Calculations on V2SiGe [Pmmm] with PET-OMAD-S (machine-learned potential) yield a bulk modulus B of 170 GPa. Calculations on Bi2YGd [R-3m] with PBEsol+U (remark: doubtful) yield a density of states within about 0.2 eV of the Fermi energy of 0.161 states/eV per atom and a spin polarization near the Fermi level of 8.43 %. Calculations on GeS [P6_3/mmc] with rev-vdW-DF2 yield a theoretical density of 4.275 g/cm³, a mean nearest-neighbor separation of 2.736 angstrom, a lattice constant a of 3.734 angstrom, a unit-cell edge length c of 6.737 angstrom and a minimum distance from Ge to any other atom of 2.736 angstrom. In the lab, GeS (amorphous) shows a density of 3.31 g/cm³ (red-brown form, specific gravity). Calculations on MnSeO4 [Cmcm] (no spin) with DFT-PBEsol yield a cell volume per atom of 11.1 Å^3/atom. Experimentally, MnSeO4 (Pnma) has a volume of 13.39 Å³/atom (diffraction). With DFT-PBE, we obtain for GeSiO4 [Fmmm] (at 3 GPa) a cell volume per atom of 19.6 Å^3/atom. With DFT-r2SCAN, we obtain for Ag [Fm-3m] a DOS at the Fermi level of 0.262 states/eV per atom and a mean magnitude of the group velocity on the Fermi surface of 14.70 10⁵ m/s. With PET-OMat-S (machine-learned potential), we obtain for Ge2N2O [Cmc2_1] ((001) plane strained biaxially by -1.6%) a cell volume per atom of 13.9 Å^3/atom. In the lab, unstrained Ge2N2O (Cmc21) shows a volume of 13.68 Å³/atom (diffraction). Calculations on CrNi3Tl2Se4 [P-4m2] with DFT-r2SCAN (remark: doubtful) yield a net magnetization of 0.38 μB/atom. Calculations on AlTa6GeC4 [P-6m2] with rev-vdW-DF2 yield a theoretical bandgap of 0.00 eV. Calculations on Ni6PdCo [P4/mmm] with EAM (force field) yield a stiffness matrix element C44 of 102.6 GPa, a ν (Hill average) of 0.320, a longitudinal sound velocity vl (polycrystalline) of 5.319 km/s, an aggregate shear-wave velocity VS of 2.738 km/s and a Debye temperature from elastic constants of 404.6 K. With DFT (LDA), we obtain for α-AlH3 a conduction-band effective mass of 0.30 m₀. Calculations on GaIn2NAs2 [I-4m2] with PET-MAD-S 1.6+D3(BJ) (machine-learned potential) yield a cell volume per atom of 21.5 Å^3/atom. Calculations on Hf3Zr2N5 [R-3m] with PET-OMAD-S (machine-learned potential) yield a stiffness matrix element C44 of 195.6 GPa, a ν (Hill average) of 0.258, a longitudinal sound velocity vl (polycrystalline) of 6.315 km/s, an aggregate shear-wave velocity VS of 3.608 km/s and a Debye temperature from elastic constants of 528.2 K. With DFT-r2SCAN, we obtain for hexagonal perovskite MgCsCl3 a direction-averaged hole mass mh (harmonic mean) of 2.328 m₀. With PET-OMAD-S (machine-learned potential), we obtain for MoW2 [P-3m1] a cell volume per atom of 15.6 Å^3/atom. Calculations on TiZrBa2O6 [P4mm] (initial structure: P4mm) with HSEsol yield a theoretical bandgap of 3.80 eV. As measured, TiZrBa2O6 (alloy, Pm-3m) has a band gap of 3.3 eV (diffuse reflectance).